We ran an independent-particle absorption spectrum (r2SCAN+U, shifted to HSE06's gap) on tetragonal NbCrO<sub>4</sub> [I4<sub>1</sub>md, no. 109] (gap: HSE06, wavelength: 193, thickness: 500) and found that its calculated height of the onset of absorption above the band gap is 0.23 eV, its refractive index at 193 nm is 2.60 and its birefringence at 193 nm is 0.333.
We ran DFT-r2SCAN on tetragonal CdUPN [P4/nmm, no. 129] (remark: the magnetic order is undecided) and found that its largest atomic moment is 1.63 μB and its magnetisation is 0.32 T.
When orthorhombic CuMn<sub>2</sub>ReSi<sub>5</sub> [Imm2, no. 44] is calculated with DFT-r2SCAN, the shear modulus is 160 GPa and the Young's modulus is 389 GPa.
When cubic AlCaSrGeO<sub>6</sub> [F-43m, no. 216] is calculated with a learned potential, harmonic, on a structure that the potential relaxed and DFT didn't, the lowest optical phonon at Γ (negative if imaginary) by a learned potential is 95 cm⁻¹, the highest phonon at Γ without the LO shift by a learned potential is 824 cm⁻¹, the lowest phonon among the waves that double the cell (negative if imaginary) by a learned potential is 109 cm⁻¹, the most imaginary phonon (negative, or 0 if there is none) by a learned potential is 0 cm⁻¹, the top of the phonon spectrum by a learned potential is 824 cm⁻¹ and the mean phonon frequency by a learned potential is 340 cm⁻¹.
When SrAl2Ge2 [Pnma] (temperature: 300) is calculated with Boltzmann equation in PET-MAD, on a structure that the potential relaxed and DFT didn't, the mean lattice thermal conductivity at 300 K by the Boltzmann equation in a learned potential is 3.53 W/(m K), the lattice thermal conductivity in its best direction at 300 K by the Boltzmann equation in a learned potential is 5.58 W/(m K), the lattice thermal conductivity in its worst direction at 300 K by the Boltzmann equation in a learned potential is 2.29 W/(m K), the ratio of the best direction's lattice thermal conductivity to the worst's at 300 K by the Boltzmann equation in a learned potential is 2.43, the mean lattice thermal conductivity with one isotope of each element at 300 K by the Boltzmann equation in a learned potential is 3.65 W/(m K) and the mean width of the phonons, as a share of their frequency, at 300 K by the Boltzmann equation in a learned potential is 1.02 %.
We ran DFT-HSE06 on rhombohedral TlSbSiO<sub>5</sub> [R-3, no. 148] and found that its calculated band gap is 3.36 eV.
We ran r2SCAN+rVV10 on the (01-15) surface of Ge2Te3 [R-3m] and found that its surface energy is 0.28 J/m².
We ran DFT-r2SCAN on rhombohedral AlZnAsS [R3m, no. 160] (temperature: 300) and found that its lattice thermal conductivity in its best direction at 300 K by the Boltzmann equation in r2SCAN is 17.24 W/(m K), its mean lattice thermal conductivity with one isotope of each element at 300 K by the Boltzmann equation in r2SCAN is 17.76 W/(m K), its share of the heat-carrying phonons' scattering that is by four-phonon collisions at 300 K by the Boltzmann equation in r2SCAN is 11.8 %, its free path beyond which half of the heat is carried at 300 K by the Boltzmann equation in r2SCAN is 174.7 nm, its lattice thermal conductivity along a at 300 K by the Boltzmann equation in r2SCAN is 17.24 W/(m K) and its lattice thermal conductivity along b at 300 K by the Boltzmann equation in r2SCAN is 17.24 W/(m K).
When Zr4O7F [Imm2] is calculated with DFT-r2SCAN, the volume is 13.2 Å³ per atom.
When monoclinic SnBiSe<sub>3</sub> [P2<sub>1</sub>/m, no. 11] is calculated with r2SCAN+rVV10, the density is 6.55 g/cm³, the energy above competing phases is 68 meV/atom, the cohesive energy is 3.20 eV/atom and the states at Fermi level is 0.32 per eV per atom.
We ran r2SCAN+U on hexagonal W<sub>3</sub>Mg<sub>2</sub>O<sub>8</sub> [P6<sub>3</sub>mc, no. 186] (temperature: 300, grain: 50) and found that its lattice thermal conductivity along c at 300 K by the Boltzmann equation in r2SCAN+U is 11.53 W/(m K) and its share of the lattice thermal conductivity in r2SCAN+U at 300 K that is left in grains of 50 nm is 34 %.
We ran G₀W₀@r2SCAN on alpha-NaAlO2 [R-3m] and found that its least direct gap by G0W0 from r2SCAN is 8.52 eV and its excess of the least direct gap over the band gap by G0W0 from r2SCAN is 0.00 eV.
When Mg2BiI [I-42d] is calculated with DFT-HSE06, the calculated least direct gap is 1.62 eV and the calculated band gap with spin-orbit coupling is 1.14 eV.
We ran DFT-r2SCAN on stannite ZnCu<sub>2</sub>GeS<sub>4</sub> [I-42m, no. 121] and found that its lattice thermal conductivity in its best direction at 300 K by the Boltzmann equation in r2SCAN is 9.76 W/(m K).
We ran DFT-HSE06 on delafossite CuGaO2 [R-3m] and found that its volume is 11.0 Å³ per atom. When it is measured, the volume is 11.32 Å³/atom (diffraction).
When monoclinic CuKTe<sub>2</sub>Se<sub>2</sub> [P2<sub>1</sub>, no. 4] is calculated with DFT-r2SCAN, the density is 4.77 g/cm³ and the cohesive energy is 2.84 eV/atom.
We ran DFT-r2SCAN on Cu2GaO4 [R-3m] and found that its volume is 10.3 Å³ per atom.
When the (11-2) monoclinic CuP<sub>2</sub> surface [P2<sub>1</sub>/c, no. 14] is calculated with DFT-r2SCAN, the surface energy is 0.76 J/m².
When Pt2TiO6 [P42/mnm] is calculated with DFT-HSE06, the energy of formation is -1.39 eV per atom.
When trigonal Ge<sub>3</sub>SiO<sub>8</sub> [P3<sub>2</sub>21, no. 154] is calculated with DFT-r2SCAN, the volume is 13.3 Å³ per atom.
We ran a learned potential, at 300 K with vibrations, on a structure that the potential relaxed and DFT didn't on V2P2O7 [C2/c] and found that its volume at 300 K with vibrations by a learned potential is 11.11 Å³ per atom.
When rhombohedral WCaN<sub>2</sub> [R3m, no. 160] is calculated with DFT-r2SCAN, the density is 9.22 g/cm³, the energy above competing phases is 66 meV/atom and the cohesive energy is 5.93 eV/atom.
We ran r2SCAN+rVV10 on hexagonal W<sub>15</sub>Te<sub>6</sub>Se<sub>10</sub>S<sub>14</sub> [P-6, no. 174] and found that its density is 8.33 g/cm³, its energy above competing phases is 27 meV/atom and its cohesive energy is 5.32 eV/atom.
We ran phonons at Γ and the response to a field (r2SCAN+rVV10) on monoclinic Al<sub>2</sub>In<sub>2</sub>GeTe<sub>4</sub> [C2, no. 5] (temperature: 600, bands: hse06, carriers: electrons, doping: 19) and found that its static permittivity, as AMSET was given it is 11.8 and its polar phonon's effective energy is 22 meV.
When Tm2NiSn6 [Cmmm] is calculated with DFT-r2SCAN, the energy of formation is -0.45 eV per atom.
We ran DFT-r2SCAN on orthorhombic W<sub>2</sub>Na<sub>2</sub>O<sub>7</sub> [Cmce, no. 64] and found that its calculated band gap is 4.35 eV.
We ran DFT-r2SCAN on ScNiGa2 [Cmcm] and found that its energy of formation is -0.69 eV per atom.
We ran r2SCAN+rVV10 on cubic In<sub>2</sub>RhNi [Fm-3m, no. 225] and found that its bulk modulus is 160 GPa.
When HfBi [P4/nmm] is calculated with r2SCAN+D4, the highest plasma frequency of any direction is 4.87 eV, the resistivity times mean free path is 15.7 10⁻¹⁶ Ω m², the resistivity times mean free path, along the best axis is 13.0 10⁻¹⁶ Ω m² and the resistivity times mean free path, along the worst axis is 26.7 10⁻¹⁶ Ω m².
We ran DFT-r2SCAN on tetragonal MnTa<sub>2</sub>B<sub>2</sub> [P4/mbm, no. 127] and found that its bulk modulus is 257 GPa.
We ran DFT-r2SCAN on KBaSr2Ca4Nb8O24 [Pmmm] and found that its shear modulus is 90 GPa and its Young's modulus is 231 GPa.
When Chevrel-phase Mo<sub>6</sub>SnS<sub>8</sub> is calculated with DFT-r2SCAN, the density is 5.57 g/cm³, the energy above competing phases is 29 meV/atom, the cohesive energy is 4.80 eV/atom and the states at Fermi level is 0.70 per eV per atom.